Calculated properties

Rb₂MgH₃F (Immm)
functional: DFT (r2SCAN)
energy of formation: -1.1 eV/atom

Cs₂Pt(SeO₃)₂ (C2/m)
functional: DFT (r2SCAN)
energy of formation: -1.1 eV/atom

antiperovskite Mn₃InN (Pm3̄m)
functional: DFT (r2SCAN)
energy of formation: -0.3 eV/atom

Ti6Pd5Au (Immm)
functional: DFT (r2SCAN)
energy of formation: -0.5 eV/atom

Cs₂Rb₃SrBr₆ (C2/m)
functional: r2SCAN+rVV10
energy of formation: -1.9 eV/atom

Ru3Ir (P63/mmc)
functional: DFT (r2SCAN)
energy of formation: -0.1 eV/atom

ordered Mg₇Hf₀.₅Zr₀.₅ (Pm)
functional: DFT (r2SCAN)
energy of formation: 0.0 eV/atom

HfTa₄Mo₅ (P4/mmm)
functional: DFT (r2SCAN)
energy of formation: -0.1 eV/atom

TlCuBr5 (C2/c)
functional: r2SCAN+U+rVV10
energy of formation: -0.4 eV/atom

LiRaBS3 (P21/c)
functional: DFT (r2SCAN)
energy of formation: -1.5 eV/atom

ordered LiTlSe₁.₅S₀.₅ (C2)
functional: r2SCAN+rVV10
energy of formation: -0.7 eV/atom

FeRh₂Al₈ (Immm)
functional: DFT (r2SCAN)
energy of formation: -0.5 eV/atom

RbTl₂GaF₆ (P2₁/c)
functional: DFT (r2SCAN)
energy of formation: -2.6 eV/atom

KLuFeS₃ (Cm)
functional: DFT (r2SCAN)
energy of formation: -1.6 eV/atom

2H-LiTaSe₂
functional: DFT (r2SCAN)
energy of formation: -1.1 eV/atom

Ti5B2Sb (I4/mcm)
functional: DFT (r2SCAN)
energy of formation: -0.6 eV/atom

La2Pd2Pt6P (Amm2)
functional: DFT (r2SCAN)
energy of formation: -1.0 eV/atom

CuAu₅ (Amm2)
functional: DFT (r2SCAN)
energy of formation: 0.0 eV/atom

ordered Sr₀.₅Ca₀.₅Pt₂ (F4̄3m)
functional: DFT (r2SCAN)
energy of formation: -1.0 eV/atom

Sc₂CoSn₆ (Cmmm)
functional: DFT (r2SCAN)
energy of formation: -0.3 eV/atom

NpAm(PO₄)₂ (P1̄)
functional: DFT (r2SCAN)
energy of formation: -3.1 eV/atom

Ti2Cu3 (I4/mmm)
functional: DFT (r2SCAN)
energy of formation: -0.1 eV/atom
expt.: formation enthalpy = -46.8 kJ/mol (calorimetry)

K2Zn2CrSe4 (C2/m)
functional: r2SCAN+rVV10
energy of formation: -1.0 eV/atom

C₁₆H₁₀Fe₂N₂O₅S (P1̄)
functional: r2SCAN+rVV10
energy of formation: -0.2 eV/atom

CuSb (P6₃/mmc)
functional: DFT (r2SCAN)
energy of formation: 0.0 eV/atom

RbIn₂UBr₆ (R3)
functional: r2SCAN+U
energy of formation: -1.4 eV/atom

Sr₂MgP₂ (Ibam)
functional: r2SCAN+rVV10
energy of formation: -1.2 eV/atom

YCoNiP₂ (I4̄m2)
functional: DFT (r2SCAN)
energy of formation: -1.0 eV/atom

La2MnGe3 (Fmmm)
functional: DFT (r2SCAN)
energy of formation: -0.7 eV/atom

BiCmBr₆ (C2)
functional: r2SCAN+rVV10
energy of formation: -1.4 eV/atom

Ba₆CaMg (I4/mmm)
functional: DFT (r2SCAN)
energy of formation: 0.0 eV/atom

In4SnS7 (Pmn21)
functional: r2SCAN+rVV10
energy of formation: -0.6 eV/atom